DFT results

Within DFT (PBEsol), Ti2Au3 (I4/mmm, no. 139) is found to have a volume of 16.5 Å³ per atom. Within DFT (PBEsol), Y6As5Bi (C2/m, no. 12) is found to have a volume of 24.8 Å³ per atom. Pt3Ni4 (Immm) was studied in MEAM (force field), where its volume equals 12.7 Å³ per atom. Mo4Pd3Pt5 (C2, no. 5) was studied in SevenNet-0 (machine-learned potential), where its volume equals 15.4 Å³ per atom. Cd4HgSeTe4 (Imm2, no. 44) was studied in r2SCAN meta-GGA, where its volume equals 34.0 Å³ per atom. Mg2CdO3 (Cc, no. 9) was studied in r²SCAN+D3(BJ)-ATM, where its volume equals 13.0 Å³ per atom. Within MACE-MPA-0 (machine-learned potential), La2Ni2Au (Cmmm, no. 65) is found to have a volume of 21.9 Å³ per atom. Within r2SCAN meta-GGA, WAlO4 (C2/m) is found to have a volume of 9.9 Å³ per atom. When it is measured, the volume is 9.78 Å³/atom (diffraction). GdNiAl (P-62m, no. 189) was studied in SevenNet-0 (machine-learned potential), where its volume equals 18.6 Å³ per atom. Within DFT (PBEsol), Co2Pt3NiAu2 (P-1, no. 2) is found to have a volume of 14.0 Å³ per atom. rock salt hafnium carbide (Fm-3m, no. 225) was studied in r2SCAN meta-GGA, where its volume equals 12.4 Å³ per atom. Y2MnSe4 (Fd-3m) was studied in PET-OMat-S (machine-learned potential), where its volume equals 27.9 Å³ per atom. Within DFT (PBEsol), NbPt7 (P-1, no. 2) is found to have a volume of 15.2 Å³ per atom. Within DFT (PBEsol), Ag3Pd3Sn2 (Pmm2, no. 25) is found to have a volume of 16.7 Å³ per atom. SrAgF4 (I4/mcm, no. 140) was studied in r2SCAN meta-GGA, where its volume equals 15.4 Å³ per atom. Within MACE-MPA-0 (machine-learned potential), LaSc3Co4Ge2Si2 (I4mm) (remark: doubtful: it relaxed to a cell whose proportions differ from the given one's by over 8%) is found to have a volume of 17.0 Å³ per atom. Within MACE-MPA-0 (machine-learned potential), Na4LiSbO5 (Cm, no. 8) is found to have a volume of 13.2 Å³ per atom. Within PET-OMat-S (machine-learned potential), TaCrGaC (P-3m1) is found to have a volume of 13.0 Å³ per atom. Mo2Co3Pt4 (C2/m) was studied in PET-OMat-S (machine-learned potential), where its volume equals 13.9 Å³ per atom. antifluorite magnesium germanide was studied in DFT (PBEsol), where its volume equals 21.5 Å³ per atom. Lu4Te3S4 (C2/m, no. 12) was studied in MACE-MPA-0 (machine-learned potential), where its volume equals 26.2 Å³ per atom. RbICl (Cmcm, no. 63) was studied in MACE-MPA-0 (machine-learned potential), where its volume equals 48.9 Å³ per atom. Na3Cu3P2Se7S (P1) was studied in PET-OMat-S+D3(BJ) (machine-learned potential), where its volume equals 22.1 Å³ per atom. HfVS2Se2 (Pm, no. 6) was studied in r²SCAN+D3(BJ), where its volume equals 21.3 Å³ per atom. Within PET-OMAD-S (machine-learned potential), Pd8In (I4/mmm) is found to have a volume of 15.0 Å³ per atom. Sc6AsP2Sb2Bi (C2/m, no. 12) was studied in DFT (PBEsol), where its volume equals 21.7 Å³ per atom. Within PET-OMAD-S (machine-learned potential), BaMg2CuIn (Fmm2, no. 42) is found to have a volume of 26.1 Å³ per atom. Y4HfN5 (I4/m) was studied in r2SCAN meta-GGA, where its volume equals 13.9 Å³ per atom. Within rev-vdW-DF2, silver tricyanomethanide (AgC4N3) (Ima2, no. 46) is found to have a volume of 15.3 Å³ per atom. Within r2SCAN meta-GGA, Y2S2Se (Immm) is found to have a volume of 27.7 Å³ per atom. Within DFT (PBEsol), Hg2Al7InSb8Te2 (Pm, no. 6) is found to have a volume of 30.7 Å³ per atom. Within MACE-MPA-0 (machine-learned potential), La2Mn2CGe2 (C2/m, no. 12) is found to have a volume of 19.1 Å³ per atom.